r2SCAN meta-GGA gives Na9Be3B10O21(BO3) (R3) (remark: without LO-TO splitting) an ω_max(Γ) of 1439 cm^-1.

Experiment gives Lu3Al5O12 (Ia-3d) a highest zone-centre phonon of 864 cm⁻¹ (polycrystal, doped, 295 K, Raman scattering). PBE0 predicts that LuAG (LuAG) (remark: without LO-TO splitting) has an ω_max(Γ) of 886 cm^-1.

r2SCANh gives BeTaNF4 (P4/nmm) (remark: without LO-TO splitting) an ω_max(Γ) of 868 cm^-1.

r2SCANh gives Mg2Ti3O8 (P63mc) (remark: without LO-TO splitting) an ω_max(Γ) of 749 cm^-1.

r2SCAN+U gives Be3FeO4 (P-43m) (remark: without LO-TO splitting) an ω_max(Γ) of 766 cm^-1.

r2SCAN meta-GGA gives NaBiS2 (C2/c) (remark: without LO-TO splitting) an ω_max(Γ) of 232 cm^-1.

Measurements on MgTi2O5 (Cmcm) find a highest zone-centre phonon of 784 cm⁻¹ (at room temperature, by Raman spectroscopy, on a powder). r2SCAN meta-GGA predicts that MgTi2O5 (magnesium dititanate) (C2/c) (remark: without LO-TO splitting) has an ω_max(Γ) of 787 cm^-1.

Measurements on ZrSiO4 (I41/amd) find a highest zone-centre phonon of 1008 cm⁻¹ (zircon, tetragonal, Raman spectroscopy). PBE0 predicts that zircon-type ZrSiO4 (remark: without LO-TO splitting) has an ω_max(Γ) of 1018 cm^-1.

r2SCAN meta-GGA gives Sc4TiO8 (scandium titanium oxide) (Cm) (remark: without LO-TO splitting) an ω_max(Γ) of 729 cm^-1.

r2SCAN meta-GGA gives Ba2MoO5 (barium molybdenum oxide) (I4cm) (remark: without LO-TO splitting) an ω_max(Γ) of 935 cm^-1.

Measurements on SiC (3-layer polytype, F-43m) find a highest zone-centre phonon of 795 cm⁻¹ (Raman). HSE06 hybrid DFT predicts that 6H-SiC (P63mc) (remark: without LO-TO splitting) has an ω_max(Γ) of 970 cm^-1.

Experimentally, Sr2TiO4 (I4/mmm) has a highest zone-centre phonon of 578 cm⁻¹ (powder, Raman). r2SCAN meta-GGA gives Ruddlesden-Popper strontium orthotitanate (remark: without LO-TO splitting) an ω_max(Γ) of 564 cm^-1.

r2SCANh predicts that ordered In0.4Al0.6As (I-4m2) (remark: without LO-TO splitting) has an ω_max(Γ) of 380 cm^-1.

HSE06 hybrid DFT gives TlPaO3 (thallium protactinium oxide) (Pm-3m) (remark: without LO-TO splitting) an ω_max(Γ) of 390 cm^-1.

HSE06 hybrid DFT gives SbBO3 (Pc) (remark: without LO-TO splitting) an ω_max(Γ) of 1417 cm^-1.

Measurements on LuPO4 (I41/amd) find a highest zone-centre phonon of 1067 cm⁻¹ (295 K, micro-Raman). r2SCAN meta-GGA gives zircon-type lutetium phosphate (I4_1/amd) (remark: without LO-TO splitting) an ω_max(Γ) of 1070 cm^-1.

Experiment gives LiF (Fm-3m) a highest zone-centre phonon of 305.2 cm⁻¹. r2SCAN meta-GGA predicts that wurtzite lithium fluoride (remark: without LO-TO splitting) has an ω_max(Γ) of 547 cm^-1.

r2SCAN meta-GGA predicts that NbOF3 (niobium oxytrifluoride) (Cc) (remark: without LO-TO splitting) has an ω_max(Γ) of 889 cm^-1.